DFT results

formula; space group; theory; result; experiment
trigonal Cr2WO6; #162; DFT (r2SCAN); net magnetic moment 0.00 μB per atom; -
orthorhombic Fr2Rb2OBr2; #55; r2SCAN+rVV10; "density 4.83 g/cm³; energy above competing phases 26 meV/atom"; -
CuFeVO5; C2/c; r2SCAN+rVV10; formation energy -1.80 eV per atom; -
VOF; P21/c; DFT (r2SCAN); volume 10.8 Å³ per atom; -
hexagonal zinc telluride; #181; r2SCAN+rVV10; volume 25.5 Å³ per atom; ZnTe (F-43m): volume = 28.08 Å³/atom (diffraction)
Na2Fe5O7; C2; DFT (r2SCAN); volume 12.4 Å³ per atom; -
NiIr5Si4; P3m1; DFT (r2SCAN); volume 14.5 Å³ per atom; -
tetragonal cadmium metaphosphate; #121; DFT (PBE); net magnetic moment 0.00 μB per atom; -